formula	space group	functional	remark	result	experimental value
Sr<sub>2</sub>HfTiO<sub>6</sub>	Fm-3m	SevenNet-0 (machine-learned potential)	-	polycrystalline shear modulus in the Voigt-Reuss-Hill approximation 94.21 GPa; Young's modulus (Voigt–Reuss–Hill average) 238.2 GPa; Poisson's ratio (Hill) 0.265; polycrystalline longitudinal sound velocity 6.851 km s⁻¹; transverse sound velocity v<sub>t</sub> of the polycrystalline aggregate 3.877 km s⁻¹; Θ<sub>D</sub> (elastic) 543.4 K	-
Ti<sub>4</sub>Ni<sub>4</sub>Si<sub>3</sub>Ge	Pm	SevenNet-l3i5 (machine-learned potential)	-	polycrystalline shear modulus in the Voigt-Reuss-Hill approximation 64.12 GPa; Young's modulus (Voigt–Reuss–Hill average) 170.3 GPa; maximum phonon frequency at Γ (simulation cell) 369.9 cm-1; formation energy referenced to the Pnma phases of TiNiGe and TiNiSi 2.595 meV/atom; Poisson's ratio (Hill) 0.328; polycrystalline longitudinal sound velocity 6.455 km s⁻¹	-
TiSiO<sub>4</sub>	Cmmm	MACE-MPA-0 (machine-learned potential)	-	polycrystalline shear modulus in the Voigt-Reuss-Hill approximation 153.7 GPa; Young's modulus (Voigt–Reuss–Hill average) 382.3 GPa	-
ZnCd<sub>3</sub>Te<sub>2</sub>Se<sub>2</sub>	Cmm2	Stillinger-Weber (force field)	-	polycrystalline shear modulus in the Voigt-Reuss-Hill approximation 25.10 GPa; Young's modulus (Voigt–Reuss–Hill average) 64.79 GPa; maximum phonon frequency at Γ (simulation cell) 286.2 cm-1; formation energy referenced to the P-43m phases of ZnCd<sub>3</sub>Te<sub>4</sub> and ZnCd<sub>3</sub>Se<sub>4</sub> 14.93 meV/atom	-
ZnSiSb<sub>2</sub>	R3m	PET-OMAD-S (machine-learned potential)	-	polycrystalline shear modulus in the Voigt-Reuss-Hill approximation 18.95 GPa; Young's modulus (Voigt–Reuss–Hill average) 50.71 GPa; elastic constant C<sub>11</sub> 81.65 GPa; elastic constant C<sub>12</sub> 49.22 GPa; elastic constant C<sub>13</sub> 29.98 GPa; elastic constant C<sub>33</sub> 87.78 GPa	-
AlN	P-6m2	rVV10	-	polycrystalline shear modulus in the Voigt-Reuss-Hill approximation 48.68 GPa; Young's modulus (Voigt–Reuss–Hill average) 123.9 GPa; elastic constant C<sub>11</sub> 408.6 GPa; elastic constant C<sub>12</sub> 228.1 GPa; elastic constant C<sub>13</sub> 20.16 GPa; elastic constant C<sub>33</sub> 27.87 GPa	AlN (P63mc): shear modulus 130 GPa (polycrystal, ultrasonic), Young's modulus 350 GPa (typical value)
SnGeO4	Cmmm	GGA-PBEsol	-	polycrystalline shear modulus in the Voigt-Reuss-Hill approximation 107.0 GPa; Young's modulus (Voigt–Reuss–Hill average) 275.7 GPa	-
Ga<sub>6</sub>PAs<sub>5</sub>	P3m1	MACE-MPA-0+D3(BJ) (machine-learned potential)	-	polycrystalline shear modulus in the Voigt-Reuss-Hill approximation 36.27 GPa; Young's modulus (Voigt–Reuss–Hill average) 94.29 GPa; elastic constant C<sub>11</sub> 126.9 GPa; elastic constant C<sub>12</sub> 58.58 GPa; elastic constant C<sub>13</sub> 42.44 GPa; elastic constant C<sub>33</sub> 168.3 GPa	-
Li<sub>2</sub>Al<sub>2</sub>SeS<sub>3</sub>	Pm	MACE-MPA-0 (machine-learned potential)	-	polycrystalline shear modulus in the Voigt-Reuss-Hill approximation 18.53 GPa; Young's modulus (Voigt–Reuss–Hill average) 47.74 GPa; maximum phonon frequency at Γ (simulation cell) 549.7 cm-1; formation energy referenced to the R3m phases of LiAlS<sub>2</sub> and LiAlSe<sub>2</sub> -10.96 meV/atom	-
ordered Al<sub>0.25</sub>In<sub>0.75</sub>N	P-43m	GGA-PBEsol	-	polycrystalline shear modulus in the Voigt-Reuss-Hill approximation 64.62 GPa; Young's modulus (Voigt–Reuss–Hill average) 169.5 GPa; elastic constant C<sub>11</sub> 198.4 GPa; elastic constant C<sub>12</sub> 125.9 GPa; elastic constant C<sub>44</sub> 95.12 GPa; Poisson's ratio (Hill) 0.312	-
CdZn4S3Te2	R3m	PET-MAD-S 1.6 (machine-learned potential)	-	polycrystalline shear modulus in the Voigt-Reuss-Hill approximation 25.57 GPa; Young's modulus (Voigt–Reuss–Hill average) 66.91 GPa; elastic constant C<sub>11</sub> 93.13 GPa; elastic constant C<sub>12</sub> 42.20 GPa; elastic constant C<sub>13</sub> 35.32 GPa; elastic constant C<sub>33</sub> 113.2 GPa	-
LiInTe<sub>2</sub>	P3m1	PET-OMat-S (machine-learned potential)	-	polycrystalline shear modulus in the Voigt-Reuss-Hill approximation 8.84 GPa; Young's modulus (Voigt–Reuss–Hill average) 23.23 GPa; elastic constant C<sub>11</sub> 42.37 GPa; elastic constant C<sub>12</sub> 22.28 GPa; elastic constant C<sub>13</sub> 8.94 GPa; elastic constant C<sub>33</sub> 29.40 GPa	-
TiTa<sub>2</sub>Nb<sub>2</sub>N<sub>5</sub>	C2/m	MACE-MPA-0 (machine-learned potential)	-	polycrystalline shear modulus in the Voigt-Reuss-Hill approximation 75.44 GPa; Young's modulus (Voigt–Reuss–Hill average) 207.6 GPa	-
gray As	R-3m	PBE+D3(BJ)	-	polycrystalline shear modulus in the Voigt-Reuss-Hill approximation 45.28 GPa; Young's modulus (Voigt–Reuss–Hill average) 108.0 GPa; elastic constant C<sub>11</sub> 161.2 GPa; elastic constant C<sub>12</sub> 35.12 GPa; elastic constant C<sub>13</sub> 30.49 GPa; elastic constant C<sub>33</sub> 64.27 GPa	Young's modulus 75.8 GPa, C11 123.6 GPa (α-As), C12 30.3 GPa (single crystal, ultrasonic pulse echo), C13 64.3 GPa (trigonal, single crystal, 298 K), C33 58.7 GPa (trigonal, single crystal, 298 K)
RhCoAl<sub>2</sub>	P4/mmm	PET-OMat-S (machine-learned potential)	-	polycrystalline shear modulus in the Voigt-Reuss-Hill approximation 97.57 GPa; Young's modulus (Voigt–Reuss–Hill average) 248.0 GPa; elastic constant C<sub>11</sub> 270.8 GPa; elastic constant C<sub>12</sub> 140.0 GPa; elastic constant C<sub>13</sub> 126.9 GPa; elastic constant C<sub>33</sub> 293.7 GPa	-
TiWAl<sub>6</sub>	C2/m	EAM (force field)	doubtful: it relaxed to a cell whose proportions differ from the given one's by over 8%	polycrystalline shear modulus in the Voigt-Reuss-Hill approximation 25.56 GPa; Young's modulus (Voigt–Reuss–Hill average) 69.42 GPa	-
ordered InP<sub>0.4</sub>As<sub>0.6</sub>	Imm2	PET-OMat-S (machine-learned potential)	-	polycrystalline shear modulus in the Voigt-Reuss-Hill approximation 28.33 GPa; Young's modulus (Voigt–Reuss–Hill average) 71.88 GPa; maximum phonon frequency at Γ (simulation cell) 303.1 cm-1; Poisson's ratio (Hill) 0.269; empirically predicted hardness H<sub>V</sub> 4.277 GPa; polycrystalline longitudinal sound velocity 4.214 km s⁻¹	-
Pb4Se3S	Pm-3m	GGA-PBE	-	polycrystalline shear modulus in the Voigt-Reuss-Hill approximation 27.06 GPa; Young's modulus (Voigt–Reuss–Hill average) 68.25 GPa; formation energy referenced to the Fm-3m phases of PbSe and PbS 9.261 meV/atom; Poisson's ratio (Hill) 0.261; polycrystalline longitudinal sound velocity 3.287 km s⁻¹; transverse sound velocity v<sub>t</sub> of the polycrystalline aggregate 1.868 km s⁻¹	-
EuPb<sub>3</sub>Te<sub>4</sub>	Pm-3m	SevenNet-0 (machine-learned potential)	-	polycrystalline shear modulus in the Voigt-Reuss-Hill approximation 19.47 GPa; Young's modulus (Voigt–Reuss–Hill average) 49.67 GPa; elastic constant C<sub>11</sub> 91.68 GPa; elastic constant C<sub>12</sub> 9.40 GPa; elastic constant C<sub>44</sub> 11.18 GPa; Poisson's ratio (Hill) 0.275	-
Zr3WTiC5	R3m	SevenNet-l3i5 (machine-learned potential)	-	polycrystalline shear modulus in the Voigt-Reuss-Hill approximation 146.1 GPa; Young's modulus (Voigt–Reuss–Hill average) 368.3 GPa; elastic constant C<sub>11</sub> 445.0 GPa; elastic constant C<sub>12</sub> 153.2 GPa; elastic constant C<sub>13</sub> 178.2 GPa; elastic constant C<sub>33</sub> 400.5 GPa	-
TiTa<sub>3</sub>O<sub>8</sub>	P2/m	PET-OMat-S (machine-learned potential)	-	polycrystalline shear modulus in the Voigt-Reuss-Hill approximation 102.3 GPa; Young's modulus (Voigt–Reuss–Hill average) 265.8 GPa; maximum phonon frequency at Γ (simulation cell) 685.3 cm-1; Poisson's ratio (Hill) 0.299; polycrystalline longitudinal sound velocity 6.487 km s⁻¹; transverse sound velocity v<sub>t</sub> of the polycrystalline aggregate 3.473 km s⁻¹	-
Sn<sub>3</sub>S<sub>4</sub>Se<sub>2</sub>	C2/m	SevenNet-0+D3(BJ) (machine-learned potential)	-	polycrystalline shear modulus in the Voigt-Reuss-Hill approximation 15.17 GPa; Young's modulus (Voigt–Reuss–Hill average) 38.28 GPa; Poisson's ratio (Hill) 0.262	-
ordered PdTe<sub>0.5</sub>Se<sub>1.5</sub>	P2<sub>1</sub>	PET-OMat-S (machine-learned potential)	-	polycrystalline shear modulus in the Voigt-Reuss-Hill approximation 16.54 GPa; Young's modulus (Voigt–Reuss–Hill average) 46.15 GPa; Poisson's ratio (Hill) 0.395; polycrystalline longitudinal sound velocity 3.605 km s⁻¹; transverse sound velocity v<sub>t</sub> of the polycrystalline aggregate 1.502 km s⁻¹; Θ<sub>D</sub> (elastic) 181.1 K	-
In<sub>2</sub>CS	R3m	PET-OMAD-S (machine-learned potential)	-	polycrystalline shear modulus in the Voigt-Reuss-Hill approximation 31.08 GPa; Young's modulus (Voigt–Reuss–Hill average) 81.30 GPa; elastic constant C<sub>11</sub> 133.9 GPa; elastic constant C<sub>12</sub> 53.38 GPa; elastic constant C<sub>13</sub> 33.95 GPa; elastic constant C<sub>33</sub> 126.6 GPa	-
Sn<sub>3</sub>Si<sub>4</sub>	R3m	GFN1-xTB (tight binding)	-	polycrystalline shear modulus in the Voigt-Reuss-Hill approximation 15.96 GPa; Young's modulus (Voigt–Reuss–Hill average) 43.66 GPa; elastic constant C<sub>11</sub> 69.23 GPa; elastic constant C<sub>12</sub> 49.05 GPa; elastic constant C<sub>13</sub> 37.43 GPa; elastic constant C<sub>33</sub> 113.9 GPa	-
Sc<sub>4</sub>AlGaN<sub>6</sub>	C2/m	PET-OMat-S (machine-learned potential)	-	polycrystalline shear modulus in the Voigt-Reuss-Hill approximation 128.7 GPa; Young's modulus (Voigt–Reuss–Hill average) 318.1 GPa; maximum phonon frequency at Γ (simulation cell) 645.2 cm-1; formation energy referenced to the Immm phases of Sc<sub>2</sub>AlN<sub>3</sub> and Sc<sub>2</sub>GaN<sub>3</sub> -1.338 meV/atom; Poisson's ratio (Hill) 0.236; polycrystalline longitudinal sound velocity 8.987 km s⁻¹	-
TaCo2Al	P4/mmm	PET-OMat-S (machine-learned potential)	-	polycrystalline shear modulus in the Voigt-Reuss-Hill approximation 80.91 GPa; Young's modulus (Voigt–Reuss–Hill average) 212.6 GPa; elastic constant C<sub>11</sub> 276.5 GPa; elastic constant C<sub>12</sub> 136.3 GPa; elastic constant C<sub>13</sub> 152.3 GPa; elastic constant C<sub>33</sub> 281.1 GPa	-
Ba<sub>2</sub>TiRuO<sub>6</sub>	P4/mmm	SevenNet-0 (machine-learned potential)	-	polycrystalline shear modulus in the Voigt-Reuss-Hill approximation 74.94 GPa; Young's modulus (Voigt–Reuss–Hill average) 192.7 GPa; elastic constant C<sub>11</sub> 225.2 GPa; elastic constant C<sub>12</sub> 106.9 GPa; elastic constant C<sub>13</sub> 110.5 GPa; elastic constant C<sub>33</sub> 244.4 GPa	-
Pt5Au3Ag2	P1	PET-OMat-S (machine-learned potential)	-	polycrystalline shear modulus in the Voigt-Reuss-Hill approximation 36.08 GPa; Young's modulus (Voigt–Reuss–Hill average) 101.0 GPa; maximum phonon frequency at Γ (simulation cell) 178.0 cm-1; formation energy referenced to the C2/m phases of Au<sub>4</sub>Ag and Pt<sub>4</sub>Ag 29.59 meV/atom	-
Sc<sub>2</sub>GaAlO<sub>6</sub>	R3	MACE-MPA-0+D3(BJ) (machine-learned potential)	-	polycrystalline shear modulus in the Voigt-Reuss-Hill approximation 90.58 GPa; Young's modulus (Voigt–Reuss–Hill average) 234.7 GPa; elastic constant C<sub>11</sub> 347.8 GPa; elastic constant C<sub>12</sub> 159.8 GPa; elastic constant C<sub>13</sub> 114.3 GPa; elastic constant C<sub>33</sub> 272.2 GPa	-
zinc blende GaSb	-	DFT-LDA	-	polycrystalline shear modulus in the Voigt-Reuss-Hill approximation 31.58 GPa; Young's modulus (Voigt–Reuss–Hill average) 79.22 GPa; elastic constant C<sub>11</sub> 83.79 GPa; elastic constant C<sub>12</sub> 38.69 GPa; elastic constant C<sub>44</sub> 39.58 GPa; Poisson's ratio (Hill) 0.254	shear modulus 35.4 GPa (zincblende, isotropic polycrystal average), Young's modulus 88 GPa (zincblende, isotropic polycrystal average), C11 88.4 GPa (at 298 K, from ultrasonic wave velocities), C12 40.33 GPa (single crystal, 293 K, ultrasonic), C44 43.2 GPa (zinc blende, 300 K), Poisson's ratio 0.248 (isotropic average of measured elastic constants)
Rb5Ca2As3	I4/mmm	GGA-PBE	doubtful	polycrystalline shear modulus in the Voigt-Reuss-Hill approximation 10.86 GPa; Young's modulus (Voigt–Reuss–Hill average) 27.05 GPa; elastic constant C<sub>11</sub> 34.63 GPa; elastic constant C<sub>12</sub> 14.75 GPa; elastic constant C<sub>13</sub> 8.40 GPa; elastic constant C<sub>33</sub> 29.16 GPa	-